Computed values

Crystal; Symmetry; Theory; Remark; Result; experiment
LaMn3Ni3; P6_3/mmc; r²SCAN; -; "maximum magnetic moment on an individual atom 3.98 μ_B; μ_0M_s 0.00 T; modulus of the electron spin polarization P(EF) 0.0 %; magnetic energy difference ΔE = E_other − EFM (lowest-energy other order) -33 meV per magnetic atom"; -
Ce2Ni7-type La2Ni7; -; r²SCAN; the magnetic order is undecided; "maximum magnetic moment on an individual atom 0.47 μ_B; μ_0M_s 0.12 T; modulus of the electron spin polarization P(EF) 39 %; magnetic energy difference ΔE = E_other − EFM (lowest-energy other order) 0.0 meV per magnetic atom"; ordered moment = 0.08 μB (hexagonal Ce2Ni7 type, powder, for Ni, magnetization curves), saturation moment per atom = 0.08556 μB (in a saturating field, 4.2 K, magnetisation extrapolated from high field)
Mn2O3; Ibca; r²SCAN+U; -; "maximum magnetic moment on an individual atom 3.46 μ_B; μ_0M_s 1.76 T; modulus of the electron spin polarization P(EF) 100 %; magnetic energy difference ΔE = E_other − EFM (lowest-energy other order) 16 meV per magnetic atom"; Mn2O3 (Pbca): ordered moment = 3.5 μB (for Mn, 2 K, neutron powder diffraction)
GdBi2O4F; P4/mmm; r²SCAN; -; "maximum magnetic moment on an individual atom 6.88 μ_B; μ_0M_s 0.00 T; magnetic energy difference ΔE = E_other − EFM (lowest-energy other order) -1.1 meV per magnetic atom"; -